Simulation summary

AM05 predicts that chalcopyrite copper aluminium ditelluride has an atomic volume of 27.1 Å3/atom.
In the lab, CdS (P63mc) shows a C33 of 94.4 GPa (greenockite, single crystal, 298 K), a C44 of 14.9 GPa (hexagonal, single crystal, constant electric field) and a C66 of 16.3 GPa (300 K). revPBE predicts that wurtzite cadmium(II) sulfide (space group P63mc) has an elastic stiffness coefficient c33 of 80.2 GPa, an elastic stiffness coefficient c44 of 15.1 GPa and an elastic stiffness coefficient c66 of 16.7 GPa.
In the lab, CaB6 (Pm-3m) shows a volume of 10.17 Å³/atom (diffraction). DFT (LDA) gives CaB6 (calcium boride) (space group Pm-3m) an atomic volume of 9.8 Å3/atom.
vdW-DF-cx predicts that rock-salt vanadium(III) nitride has a spin contribution to the V magnetic moment of 0.00 μ_B.
Experimentally, BaIrO3 (Pm-3m) has a volume of 13.79 Å³/atom (diffraction). DFT (LDA) predicts that cubic perovskite barium iridium trioxide has an atomic volume of 12.4 Å3/atom.
DFT-r2SCAN gives beta-cadmium tellurite (space group Pnma) a calculated minimum direct band gap of 3.16 eV.
MS2 predicts that niningerite (magnesium monosulfide) has a polycrystalline shear modulus G of 58.3 GPa, an E (polycrystalline average) of 141 GPa, an isotropic Poisson ratio ν of 0.213, an elastic stiffness coefficient c11 of 156 GPa, an elastic stiffness coefficient c12 of 45.1 GPa and an elastic stiffness coefficient c13 of 45.1 GPa.
When BeAlSiO5H (P21/c) is measured, the refractive index is 1.655 (euclase, single crystal, at 589 nm, single value) and the size of the birefringence is 0.019 (euclase, single crystal, at 589 nm). DFT-r2SCAN gives euclase (BeAlSiO5H) (after r2SCAN+rVV10 structural relaxation) (remark: of the electrons alone, at long wavelengths) a refractive index (RI) of 1.66 and a double refraction of 0.0198.
Measurements on As2S3 (P21/c) find a band gap of 2.6 eV (monoclinic). B3LYP gives orpiment (diarsenic trisulfide) (remark: it relaxed far from the starting structure) a calculated energy band gap of 3.63 eV.
Experimentally, YbCl2 (Pbca) has a volume of 25.61 Å³/atom (diffraction). DFT-PBE gives YbCl2 (space group Pbca) an atomic volume of 25.9 Å3/atom.
DFT-PBEsol predicts that Ru2VSi (space group Fm-3m) has a lattice constant a of 5.871 angstrom.
Experiment gives KSb5S8 (Pc) an optical gap of 1.82 eV (crystalline). DD-r²SCANH with r²SCAN's spin-orbit coupling gives KSb5S8 (space group Pc) (after r2SCAN+rVV10 structural relaxation) a calculated energy band gap of 2.27 eV.
In the lab, CoSe2 (Pa-3) shows a Debye temperature of 345 K (calorimetric, low-temperature specific heat). OFR2 gives cubic cobalt diselenide (space group Pa-3) a longitudinal sound speed cl of 5.19 km s⁻¹, a transverse speed of sound of 3.01 km s⁻¹ and a θ_Debye of 392 K.
rVV10 predicts that PbFeO4B (space group Pnma) has a polycrystalline shear modulus G of 38.7 GPa, an E (polycrystalline average) of 100 GPa, an isotropic Poisson ratio ν of 0.292, an elastic stiffness coefficient c11 of 88.3 GPa, an elastic stiffness coefficient c12 of 43.0 GPa and an elastic stiffness coefficient c13 of 66.8 GPa.
revPBE predicts that BaB6 (space group Pm-3m) has an elastic stiffness coefficient c33 of 371 GPa, an elastic stiffness coefficient c44 of 101 GPa and an elastic stiffness coefficient c66 of 101 GPa.
Experimentally, KTiO(AsO4) (Pna21) has a static permittivity of 18. r²SCAN+D4 predicts that KTiO(AsO4) (KTA) (space group Pna21) has a static relative permittivity of 19.0.
Measurements on BaZrS3 (Pnma) find a band gap of 1.73 eV (perovskite, direct, UV-Vis and photoluminescence). G₀W₀@r²SCAN predicts that perovskite barium zirconium trisulfide (space group Pnma) (after r2SCAN+rVV10 structural relaxation) has a calculated minimum direct band gap of 2.14 eV.
Measurements on OsO2 (P42/mnm) find a volume of 10.75 Å³/atom (diffraction). PET-MAD (a learned potential that was trained on r²SCAN), at its own relaxed structure and not DFT's predicts that OsO2 (osmium(IV) oxide) (space group P42/mnm) has an atomic volume of 10.6 Å3/atom.
r²SCAN+rVV10 predicts that WOF4 (space group P-1) has a lattice constant a of 4.915 angstrom, a b-axis length of 8.484 angstrom, a c-axis length of 8.504 angstrom, an angle between the b and c axes of 112.67 °, a β of 94.30 ° and a unit-cell parameter γ of 94.47 °.
DFT-PBE predicts that Sn4Ni3 (space group C2/m) has an elastic stiffness coefficient c33 of 162 GPa, an elastic stiffness coefficient c44 of 60.2 GPa and an elastic stiffness coefficient c66 of 45.1 GPa.
optB86b-vdW gives hexagonal Pd2Ge (space group P-62m) a net magnetization of 0.00 μ_B/atom.
When Cs2CrO4 (Pnma) is measured, the volume is 20.71 Å³/atom (diffraction). rev-vdW-DF2 predicts that Cs2CrO4 (space group Pnma) has an atomic volume of 21.0 Å3/atom.
When NaH3Se2O6 (P21/c) is measured, the formation enthalpy is -1316.6 kJ/mol (single crystal, 298.15 K, solution/reaction calorimetry). DFT-PBEsol predicts that NaH3Se2O6 (sodium trihydrogen selenite) (space group P21/c) has an enthalpy of formation of -1.11 eV per atom.
Experiment gives CuCl (F-43m) an electronic permittivity of 3.61 (sphalerite). DFT-r2SCAN predicts that zinc-blende copper monochloride (structure relaxed with r2SCAN+D4) has an electronic dielectric constant of 4.52.
vdW-DF3-opt2 gives K3B6O10Cl (KBOC) (space group R3m) a calculated energy band gap of 5.26 eV.
revPBE+D3 gives Li2SO4·H2O (space group P21) an electronic dielectric constant of 2.30.
LAK predicts that W5B21 (space group P63/m) has a polycrystalline shear modulus G of 258 GPa, an E (polycrystalline average) of 596 GPa and an isotropic Poisson ratio ν of 0.156.
In the lab, KMgF3 (Pm-3m) shows a static permittivity of 5.39 (single crystal, infrared reflectivity at room temperature). revPBE+D3 predicts that perovskite potassium trifluoromagnesate (space group Pm-3m) has a static relative permittivity of 6.7.
Experiment gives V3Ga (Pm-3n) a = 4.816 Å (A15). revPBE predicts that A15 vanadium-gallium has a lattice constant a of 4.814 angstrom.
vdW-DF3-opt2 gives CdTm2S4 (space group Fd-3m) an enthalpy of formation of -1.75 eV per atom.
HSE06+D3 gives shandite Sn2Co3S2 an enthalpy of formation of -0.40 eV per atom.
In experiments on PdSc (Pm-3m), a = 3.283 Å (CsCl type). PBE0 predicts that PdSc (space group Pm-3m) has a lattice constant a of 3.300 angstrom.